Simulation summary

Crystal, Space group, System, Theory, Remark, Result, measured
MgHgZn2Se4, I-42m, H interstitial, r2SCAN+rVV10, may include the filling of a band, binding energy of a single interstitial H atom -1.92 eV, -
KZnBi, P-6m2, (11-22) surface, RPBE, -, E_surf 0.20 J m⁻², -
TlCu4Se3, P4/mmm, (001) face, DFT-PBEsol, -, E_surf 0.20 J m⁻², -
ZrZnGa2, P4/mmm, (212) face, DFT-r2SCAN, -, E_vac − E_F 4.08 eV, -
Ruddlesden-Popper Sr2HfO4, I4/mmm, -, DFT-r2SCAN, -, cell volume per atom 15.2 Å³/atom, -
L12 PtCu3, -, -, DFT-r2SCAN, -, mass density 12.81 g/cm³; decomposition energy (negative if stable) -21 meV/atom; E_coh 4.50 eV/atom; density of states at the Fermi level 0.39 per eV per atom, -
NiPdSi2, Pmc21, "(110) surface, no spin", DFT-r2SCAN, -, E_vac − E_F 4.78 eV, -
Ni3Si4, R-3m, compare: mixture, RPBE, -, volume calculated with the RPBE functional 13.37 Å³/atom; energy of formation E_f at the RPBE level -0.351 eV/atom, -
Cu16In7VO32, C2, -, r2SCAN+U, -, highest magnetic moment on any atom 0.88 μB; magnetisation μ_0M 0.00 T; energy change from FM to the most stable non-FM ordering -6 meV per magnetic atom, -
monticellite (calcium magnesium orthosilicate), Pnma, -, DD-r2SCANH, -, "bandgap difference (lowest direct − fundamental, DD-r2SCANH) 0.00 eV", -
Hf5C4N, Immm, -, DFT-r2SCAN, -, surface energy of the most stable facet and termination 1.80 J m⁻²; electron work function for the energetically most favorable surface orientation and termination 3.41 eV, -
LuPt2Si, Pnma, (201) surface, DFT-PBEsol, -, E_vac − E_F 4.32 eV, -
SrZr2O5, Pnma, -, derived from a search for surface states (r2SCAN), may differ on a face or cut of like energy, surface-to-bulk band gap ratio (semilocal DFT) 88 %, -
Ba2InSbSe5, Cmc21, -, r2SCANh, -, calculated min. direct gap 2.15 eV; calculated band gap with SOC 1.60 eV; mass density 5.48 g/cm³; decomposition energy (negative if stable) 1 meV/atom, "band gap = 1.92 eV (powder); Ba2InSbSe5 (orthorhombic): density = 5.65 g/cm³ (153 K, calculated from X-ray cell)"
Ta3C2, P-3m1, -, DFT-r2SCAN, -, mass density 14.75 g/cm³; decomposition energy (negative if stable) 24 meV/atom; E_coh 8.51 eV/atom; density of states at the Fermi level 0.27 per eV per atom, -
Mg7Hg8SnSi16As32, I-4, -, r2SCANh, -, formation energy per atom -0.20 eV/atom, -
SrNi3, P63/mmc, -, DFT-r2SCAN, -, elongation of the Wulff shape 1; flatness of the Wulff polyhedron 1.22; Wulff area fraction of the main facet family 37 %; Wulff-averaged surface energy 1.29 J m⁻²; nanoparticle formation energy (size 5 nm) 0.178 eV/atom; Wulff shape sphericity Ψ 0.95, -
Hg6Tl2Te, C2/c, -, r2SCAN+rVV10, -, formation energy per atom -0.07 eV/atom, -
Hg2SnSiP4, I-4, -, "the study of doping limits (r2SCAN, against HSE06's band edges)", -, p-type doping limit above the VBM 0.44 eV; n-type doping limit below the conduction band minimum -0.19 eV, -
BaPdGa, P213, -, DFT-r2SCAN, -, elastic shear modulus 9 GPa; Young's modulus (Y) 26 GPa, -
SrHf3N4, R-3m, (01-15) face, DFT-r2SCAN, -, E_surf 1.48 J m⁻², -
RaSr7Al12O24Se2, R3m, (11-20) face, DFT-r2SCAN, -, IP 3.25 eV, -
TiCrAs, P-62m, (11-22) face, DFT-r2SCAN, -, E_surf 1.62 J m⁻², -
Mn5Sn7, I4mm, -, DFT-r2SCAN, the magnetic order is undecided, highest magnetic moment on any atom 3.65 μB; magnetisation μ_0M 0.50 T; unsigned degree of spin polarisation at E_F 17 %; energy change from FM to the most stable non-FM ordering -59 meV per magnetic atom, -
LiPtGa, P63/mmc, -, DFT-r2SCAN, -, calculated energy gap 0.00 eV, -
ScZr2Sb, P42/mmc, (212) surface, DFT-r2SCAN, -, E_surf 1.28 J m⁻², -
Ge3N4, P31c, -, DFT-r2SCAN, -, formation energy per atom -0.16 eV/atom, Ge3N4 (phase not stated): formation enthalpy = -65.3 kJ/mol (298 K)
BaMg10Al2, Fmmm, (001) face, DFT-r2SCAN, -, E_surf 0.83 J m⁻², -
W3Mn3B4, Amm2, (113) face, DFT-r2SCAN, -, E_surf 3.04 J m⁻², -
MoCr7, R-3m, "(01-15) face, NSP calculation", DFT-r2SCAN, -, E_vac − E_F 4.19 eV, -
TbPtSn, P-62m, -, DFT-r2SCAN, -, mass density 12.06 g/cm³; decomposition energy (negative if stable) -146 meV/atom; density of states at the Fermi level 0.29 per eV per atom, -
Ba2Bi2O5, P21/c, -, r2SCAN+rVV10, -, mass density 7.79 g/cm³; decomposition energy (negative if stable) -37 meV/atom; E_coh 4.80 eV/atom, -